Calculations on PtTiCu2 in Cmmm with PET-OMat-S (machine-learned potential) yield a mean atomic volume of 14.0 Å³ per atom.

Calculations on Hg3CdS4 in P-43m with MS1 yield a mean atomic volume of 26.1 Å³ per atom.

With r2SCAN+D3(BJ), we obtain for Ca2RuZn3 in R-3m a mean atomic volume of 18.2 Å³ per atom.

Calculations on NiAs-type SnCu in P63/mmc with GAM yield a mean atomic volume of 20.3 Å³ per atom. In the lab, SnCu (P63/mmc) shows a volume of 19.33 Å³/atom (diffraction).

With DFT-r2SCAN, we obtain for RbBC in P63/mmc a mean atomic volume of 12.9 Å³ per atom.

Calculations on AgCu2I4 in P-42m (under biaxial strain of -1.2% in the (001) plane) with DFT-r2SCAN yield a mean atomic volume of 32.3 Å³ per atom.

Calculations on NaAlSe2 in C2/c (-0.8% biaxial strain in the (001) plane) with PET-OMat-S+D3(BJ) (machine-learned potential) (remark: doubtful: it relaxed to a cell whose proportions differ from the given one's by over 8%) yield a mean atomic volume of 22.8 Å³ per atom.

Calculations on NaGaSe2 in I-42d with PET-OMat-S+D3(BJ) (machine-learned potential) yield a mean atomic volume of 25.7 Å³ per atom.

With optB86b-vdW, we obtain for B2PAs in P-4m2 a mean atomic volume of 12.8 Å³ per atom.

Calculations on InAl4P3As2 in I-4m2 with GFN1-xTB (tight binding) yield a mean atomic volume of 22.6 Å³ per atom.

With PET-OMAD-S (machine-learned potential), we obtain for Ba2GaTaO6 in P4/mmm a mean atomic volume of 13.2 Å³ per atom.

Calculations on K2CaCdSb2 in P-4m2 (+2.4% uniaxial strain along [100]) with PET-MAD-S 1.6 (machine-learned potential) yield a mean atomic volume of 35.2 Å³ per atom.

Calculations on Ti2Ni2Cu2InAl in P-4m2 with r2SCAN+rVV10 yield a mean atomic volume of 13.5 Å³ per atom.

With MACE-MPA-0 (machine-learned potential), we obtain for TiSiC2 in P63mc (under biaxial strain of -3% in the (10-10) plane) a mean atomic volume of 11.2 Å³ per atom.

Calculations on Ag2ZnCl4 in I-4 with HISS+SOC yield a mean atomic volume of 27.6 Å³ per atom.

With r2SCAN+D3(BJ), we obtain for Sr2AgAs in Fm-3m a mean atomic volume of 27.4 Å³ per atom.

Calculations on hexagonal ZnS (uniaxial strain ε = +1.5% along [1-100]) with Stillinger-Weber (force field) yield a mean atomic volume of 19.8 Å³ per atom. As measured, unstrained ZnS (P63mc) has a volume of 19.81 Å³/atom (diffraction).

Calculations on TiIr in Cmcm with r2SCAN+SOC yield a mean atomic volume of 14.8 Å³ per atom. When TiIr (P4/mmm) is measured, the volume is 14.74 Å³/atom (diffraction).

With OFR2, we obtain for half-Heusler TiPtGe in F-43m a mean atomic volume of 17.3 Å³ per atom.

Calculations on L12 TiIr3 in Pm-3m (at 5 GPa) with DFT-PBEsol yield a mean atomic volume of 13.9 Å³ per atom. Measurements on TiIr3 (Pm-3m) at ambient pressure find a volume of 14.36 Å³/atom (diffraction).

With rev-vdW-DF2, we obtain for SrSiO3 in Pm-3m a mean atomic volume of 9.9 Å³ per atom. In experiments on SrSiO3 (C2/c), the volume is 14.92 Å³/atom (293 K, diffraction).

Calculations on RhPtNi2Cu4 in Fmm2 with DFT-PBEsol yield a mean atomic volume of 12.0 Å³ per atom.

With DFT-PBEsol, we obtain for Ru3ZnSiGe in I4/mmm a mean atomic volume of 13.0 Å³ per atom.

Calculations on rock-salt NaBr (at a pressure of 3 GPa) with DFT (LDA) yield a mean atomic volume of 22.2 Å³ per atom. Experiment gives NaBr (Fm-3m) at ambient pressure a volume of 26.65 Å³/atom (305 K, diffraction).